DFT results

Compound  Space group  Case  experimental value  Functional  Remark  Highest optical phonon frequency at Γ [1/cm]
Ga2InP3  Cmc21  (100) biaxial strain, ε∥ = +2.4%, ε⊥ = 0  -  GGA-PBEsol  without LO-TO splitting  352
CuAu-ordered copper indium sulfide  -  under biaxial strain of +1.5% in the (110) plane  unstrained CuInS2 (I-42d): highest zone-centre phonon 328 cm⁻¹ (infrared spectroscopy)  r²SCAN  without LO-TO splitting  302
KAuO2  Cmcm  +1.5% biaxial strain in the (001) plane  -  r²SCAN  without LO-TO splitting  604
Fe3Ru3TiHf2Ge3  Imm2  -  -  SevenNet-0 (machine-learned potential)  without LO-TO splitting  245
PdGe2  Pnnm  -  -  PET-OMat-S (machine-learned potential)  without LO-TO splitting  221
CdLiCl3  Pm-3m  -  -  GGA-PBEsol  without LO-TO splitting  273
ZnAuCsTe2  Cmme  -  -  r²SCAN  without LO-TO splitting  190
GeSi5C6  C222  -  -  r²SCAN  without LO-TO splitting  884
Al3BN2P2  P-4m2  -  -  GGA-PBEsol  without LO-TO splitting  717
InCu2LaO4  P-3m1  (0001) biaxial strain, ε∥ = +3%, ε⊥ = 0  -  GGA-PBEsol  without LO-TO splitting  665
TiSi2C3  I-4m2  -  -  GGA-PBEsol  without LO-TO splitting  823
ZnSr2BaTe4  P2/m  -  -  GGA-PBEsol  without LO-TO splitting  161
Al2IrRu2Ti  Cmmm  -  -  GGA-PBEsol  without LO-TO splitting  364
CuMgKSe2  P2/c  at a pressure of 6 GPa  -  r²SCAN  without LO-TO splitting  404
GaAlMg2Li2O6  C2  -  -  r²SCAN  without LO-TO splitting  627
MgZr2ScN  P4/mmm  lattice fixed to that of ScZr2ZnN  -  r²SCAN  without LO-TO splitting  590
chalcopyrite beryllium silicon nitride  -  -  -  r²SCAN  without LO-TO splitting  902
AcSCl  F-43m  +1% biaxial strain in the (111) plane, other dimensions held  -  HSE12  without LO-TO splitting  216
AlIn3P4  Pmm2  -  -  GGA-PBEsol  without LO-TO splitting  412
BaAgGe3  I4mm  -  -  PET-OMAD-S (machine-learned potential)  without LO-TO splitting  194
AlB2-type ZrB2  P6/mmm  -2.4% uniaxial strain along [1-100], other dimensions held  -  GGA-PBEsol  without LO-TO splitting  856
TaNb3B4  Cm  -  -  r²SCAN  without LO-TO splitting  632
MgHg3RhNi  C2/m  at 4 GPa  -  r²SCAN  without LO-TO splitting  327
SnGe4  R3m  -0.8% strain applied along the [0001] axis  -  GGA-PBEsol  without LO-TO splitting  276